First-principles data

| Formula | Space group | Method | Result | experiment |
|---|---|---|---|---|
| MoGaO4 | #109 | HSE06 | net magnetic moment μ 0.17 μB/atom | - |
| GaSeF | #12 | LDA | volume 18.1 Å³ per atom | - |
| Rb2CdSnCl6 | #148 | optB88-vdW | theoretical energy gap 2.10 eV | - |
| Pb2SeTe | P-6m2 | HSE06 | theoretical minimum direct band gap 1.287 eV | PbSe0.5Te0.5 (alloy, Fm-3m): band gap = 0.3 eV (300 K, optical gap) |